Li3ScBi2 (P-3m1) by LDA → calculated band-gap energy 0.00 eV
ordered Ba0.5Ca0.5F (No. 12) by r2SCAN+SOC → calculated band-gap energy 0.00 eV
VIr (P21/m), on the lattice of NbIr by LDA → calculated band-gap energy 0.00 eV
Sc2S3 (scandium sulfide) (No. 167) by RS-DDH → calculated band-gap energy 2.56 eV; vs experimental value: Sc2S3 (Fddd): band gap = 2.53 eV (powder, diffuse reflection spectroscopy)
eta-AuSn4 (No. 68) by HSE03+SOC → calculated band-gap energy 0.00 eV
Na2PdC2 (sodium palladium carbide) (No. 164) by HSE12s → calculated band-gap energy 1.50 eV; vs experimental value: smallest direct gap = 2.09 eV (powder, diffuse reflectance)
MgAgCl3 (magnesium silver chloride) (No. 148), +4.5% biaxial strain in the (0001) plane by HSE06 → calculated band-gap energy 4.60 eV
antifluorite Mg2Si, at 3 GPa by SG4 → calculated band-gap energy 0.00 eV; vs experimental value: Mg2Si (Fm-3m) at ambient pressure: band gap = 0.77 eV (extrapolated to 0 K)
S1 Te1 Ti1 (No. 187), at 6 GPa by HSE06+D3(BJ) → calculated band-gap energy 0.00 eV
Cl1 Li1 O2 (No. 63), at 1 GPa by rVV10 → calculated band-gap energy 2.19 eV
YMg3Pt4Sb4 (yttrium magnesium platinum antimonide) (No. 215) by PBEsol → calculated band-gap energy 0.00 eV
Ca2IrAgN (P4/mmm) by PBEsol → calculated band-gap energy 0.00 eV
Ba1 C1 N2 (No. 166), -0.5% biaxial strain in the (0001) plane by SCAN+rVV10 → calculated band-gap energy 3.07 eV
S4 Te2 Zr3 (No. 156), -3% biaxial strain in the (0001) plane, other dimensions held by HSE06+D3(BJ) → calculated band-gap energy 0.00 eV
AlRuAs (aluminum ruthenium arsenide) (No. 129) by r²SCAN → calculated band-gap energy 0.00 eV
Ge1 O6 Y2 Zn1 (No. 148) by LDA → calculated band-gap energy 3.71 eV
CdZnHg2SeTe3 (Cm) by HSE06 → calculated band-gap energy 0.75 eV
intermetallic VIrCo (No. 194) by HSE06 → calculated band-gap energy 0.00 eV
CaAl2Se4 (calcium aluminum selenide) (No. 121) by HSE06 → calculated band-gap energy 2.66 eV
ordered Cd0.5Mg0.5S0.25Te0.75 (No. 38) by HSE06 → calculated band-gap energy 1.89 eV
SrLaYF8 (strontium lanthanum yttrium fluoride) (No. 5) by SCAN → calculated band-gap energy 7.51 eV
SrO2 (Cmcm), +1.5% uniaxial strain along [001] by HSE06 → calculated band-gap energy 4.41 eV
ordered Zn2Ta0.5Nb0.5N3 (No. 8) by r2SCAN50 → calculated band-gap energy 6.39 eV
HgMg3Te2Se2 (Amm2) by r²SCAN → calculated band-gap energy 1.25 eV
Au2 H1 P1 S4 (No. 1), +3% biaxial strain in the (001) plane, other dimensions held by SOGGA11-X → calculated band-gap energy 4.98 eV
CaPbHf2O6 (Imm2), on the lattice of SrPbHf2O6 by PBEsol → calculated band-gap energy 3.27 eV
Ag5Se (P-62m) by HSE06 → calculated band-gap energy 0.00 eV
ordered Ga0.2Al0.8P0.4As0.6 (No. 119) by B3LYP → calculated band-gap energy 2.79 eV
ordered SnPbSTe0.5Se0.5 (No. 6), +2.4% uniaxial strain along [100], other dimensions held by GW (G0W0@PBEsol) → calculated band-gap energy 1.01 eV
orthorhombic Ga2Se3 by TASK → calculated band-gap energy 1.83 eV; vs experimental value: Ga2Se3 (β, Cc): band gap = 1.96 eV (300 K, indirect, electroabsorption)
cubic CdO2 by r2SCAN50 → calculated band-gap energy 6.67 eV
AgAlS2 (silver aluminum sulfide) (No. 166), +2% biaxial strain in the (0001) plane, other dimensions held by PBEsol → calculated band-gap energy 1.72 eV; vs experimental value: unstrained AgAlS2 (chalcopyrite, I-42d): band gap = 3.13 eV